Q: What does perturbation theory (r²SCAN) give for SnRbSb (space group P63mc) (temperature: 600, bands: hse06, carriers: electrons, doping: 19)?
A: The clamped-ion permittivity ε∞ used for AMSET transport calculations is 9.9.

Experimentally, ZrN (Fm-3m) has a plasma energy of 7.35 eV (film, 295 K, Drude-Lorentz fit to published optical spectra).
Q: What does r²SCAN+rVV10, from the optical spectrum give for ZrN (space group P63/mmc)?
A: The plasma frequency of the conduction electrons is 4.67 eV.

Task: estimate the r2SCAN meta-GGA result for CuLuO2 (space group P42/mmc).
Answer: magnetic moment per atom 0.00 μB per atom

Q: What does r²SCAN+D4 give for Ge2TeI2 (space group R-3m)?
A: The formation energy is -0.17 eV atom⁻¹.

Q: What does HSE06 hybrid DFT give for Be2PN3 (space group Pnma)?
A: The largest eigenvalue of the κl tensor at 300 K (HSE06 + BTE) is 109.75 W/(m·K).

Q: What does Ziman's formula (on r²SCAN's electron-phonon coupling, with PBEsol's spin-orbit correction) give for Sn3Lu5O (space group P63/mcm) (spin-orbit: if heavy)?
A: The temperature coefficient of the phonon-limited resistivity at 300 K (r2SCAN, with any spin-orbit correction) is 0.348 % per K.

Q: What does r²SCAN with the gap of HSE06, with independent particles give for Ag2CdGeSe4 (space group I-4)?
A: The k_film(248 nm) is 1.25 and the Re(ñ) of the film at 248 nm is 2.64.

Q: What does r²SCAN+U give for the (100) face of FeZnOF3 (space group P21/m)?
A: The surface energy σ is 0.48 J m-2.

Q: What does r2SCAN meta-GGA give for fcc aluminum?
A: The magnetic moment per atom is 0.00 μB per atom.

Task: estimate the r2SCAN meta-GGA result for the (0001) face of In3Au2 (space group P63/mmc).
Answer: work function φ 3.76 eV

Q: What does r2SCAN meta-GGA give for FeW2Ta2B4 (space group C2/m)?
A: The crystal density is 14.22 g/cm^3, the signed distance to the hull of all other phases (positive above) is 22 meV per atom, the cohesive energy is 7.39 eV atom⁻¹ and the total DOS at the Fermi energy is 0.27 per eV per atom.

Task: estimate the r²SCANh result for LiNbMoO6 (space group R3).
Answer: calculated minimum vertical gap between the valence and conduction bands 4.54 eV, calculated band gap including spin-orbit coupling 4.51 eV, crystal density 4.32 g/cm^3 and signed distance to the hull of all other phases (positive above) 91 meV per atom

Task: estimate the r²SCAN+rVV10 result for Ti2Te2S (space group R-3m).
Answer: cell volume per atom 22.1 Å³ per atom

Q: What does r2SCAN meta-GGA give for Cr4InNiS8 (space group F-43m)?
A: The maximum local magnetic moment is 2.73 μB and the Js is 0.00 T.

Q: What does r2SCAN meta-GGA give for MgAgAs-type SnAuSc?
A: The crystal density is 8.87 g/cm^3, the signed distance to the hull of all other phases (positive above) is -165 meV per atom and the cohesive energy is 4.39 eV atom⁻¹.

Task: estimate the r²SCAN+rVV10 result for the (100) surface of IrTe3 (space group Im-3).
Answer: work function φ 4.95 eV

As measured, BeAl2O4 (Pnma) has a linear thermal expansion coefficient of 6.5 10⁻⁶/K (single crystal).
Task: estimate the r2SCAN meta-GGA result for olivine-type beryllium aluminate.
Answer: orientationally averaged coefficient of linear thermal expansion αL at 300 K from fully quasiharmonic r²SCAN calculations 5.8 ppm/K, percentage of the positive CTE contribution offset by negative-Grüneisen modes at 300 K (r2SCAN) 0.00 % and κ_lat/α_linear (r2SCAN, 300 K) 5.04 MW/m

Task: estimate the r²SCAN+rVV10 result for the (31-42) face of chlorotrifluoromethane (CClF3) (space group R3m).
Answer: surface energy σ 0.08 J m-2

Task: estimate the Boltzmann equation in PET-MAD, on a structure that the potential relaxed and DFT didn't result for ordered Mg0.8Zn0.2S (space group I-4m2) (temperature: 300, grain: 20).
Answer: mean phonon thermal conductivity κph at 300 K and 20 nm grain size from the Boltzmann transport equation with a machine-learned interatomic potential 5.28 W/(m·K)

Task: estimate the G₀W₀@r²SCAN (with r²SCAN's spin-orbit coupling added) result for Be4Sr2BaSi4B4O21 (space group Pmn21).
Answer: calculated G0W0+SOC direct band gap 9.77 eV and calculated energy difference between the lowest direct and fundamental quasiparticle gaps (G₀W₀ including spin–orbit coupling) 0.30 eV

Q: What does DD-RSH-CAM give for Nd2MgSnO6 (space group P21/c) (remark: 4f levels left out)?
A: The calculated energy gap is 7.13 eV.

Q: What does isotropic Eliashberg theory in PBEsol give for ScBeB2 (space group Cmcm)?
A: The superconducting transition temperature from isotropic Eliashberg theory is 0.0 K.

Task: estimate the r2SCAN meta-GGA result for the (001) face of Al5Mg3ScC6 (space group Cm).
Answer: surface energy σ 1.29 J m-2

Task: estimate the r2SCAN meta-GGA result for the (110) face of BiNiLa (space group F-43m) (no spin).
Answer: surface energy σ 0.95 J m-2

Task: estimate the r2SCAN meta-GGA result for Sn2Au2Li3 (space group P-4m2).
Answer: crystal density 8.24 g/cm^3, signed distance to the hull of all other phases (positive above) -1 meV per atom, cohesive energy 3.08 eV atom⁻¹ and total DOS at the Fermi energy 0.31 per eV per atom

Task: estimate the Boltzmann equation in r²SCAN result for SnPd3O8 (space group Pmn21).
Answer: ratio of coherence conductivity κc to total lattice thermal conductivity κL at 300 K (BTE with the r2SCAN functional) 1.20 %, ratio of maximum to minimum directional lattice thermal conductivity at 300 K from the Boltzmann transport equation with the r2SCAN functional 2.59, lowest directional κL at 300 K (r2SCAN, phonon BTE) 21.74 W/(m·K), mean phonon Γ/ω at 300 K (r2SCAN BTE) 0.47 % and orientation-averaged phonon thermal conductivity at 300 K from r²SCAN Boltzmann transport calculations 35.83 W/(m·K)

Q: What does r2SCAN meta-GGA give for Zn2CuCa2P3 (space group P63/mmc)?
A: The crystal density is 4.07 g/cm^3, the signed distance to the hull of all other phases (positive above) is -1 meV per atom and the cohesive energy is 3.55 eV atom⁻¹.

Experimentally, Cu2SiS3 (hexagonal (wurtzite), P63mc) has a density of 3.81 g/cm³ (experimental, not X-ray).
Task: estimate the r2SCAN meta-GGA result for Cu2SiS3 (space group Imm2).
Answer: crystal density 3.99 g/cm^3, signed distance to the hull of all other phases (positive above) 17 meV per atom and cohesive energy 4.09 eV atom⁻¹

Task: estimate the r²SCAN+rVV10 result for ordered Mg0.2Cd0.8S (space group I-4).
Answer: crystal density 4.31 g/cm^3, signed distance to the hull of all other phases (positive above) 13 meV per atom and cohesive energy 3.20 eV atom⁻¹

Q: What does r2SCAN meta-GGA give for MoBe3N4 (space group Pmn21)?
A: The crystal density is 4.21 g/cm^3 and the cohesive energy is 5.43 eV atom⁻¹.

Task: estimate the r²SCAN+U result for Fe3Ge2O8 (space group Pnnm) (temperature: 300).
Answer: 4-phonon to total scattering rate ratio τ_4ph⁻¹/τ_tot⁻¹ for heat-carrying modes (phonon BTE, r2SCAN+U, 300 K) 9.1 % and r2SCAN+U BTE phonon MFP at 50% thermal conductivity accumulation at 300 K 16.7 nm

Task: estimate the r2SCAN meta-GGA result for ordered Mg0.25Zn0.75Au (space group P4/mmm).
Answer: current spin polarisation (positive for majority spin) 0.00 %, minimum plasma frequency over all directions 8.28 eV, highest Drude plasma frequency along any direction 8.81 eV, bulk resistivity times mean free path, ρ0λ 9.5 10⁻¹⁶ Ω m², best-axis resistivity scaling figure of merit ρ0 × λ 9.1 10⁻¹⁶ Ω m² and ρ × λ (worst-case axis) 10.1 10⁻¹⁶ Ω m²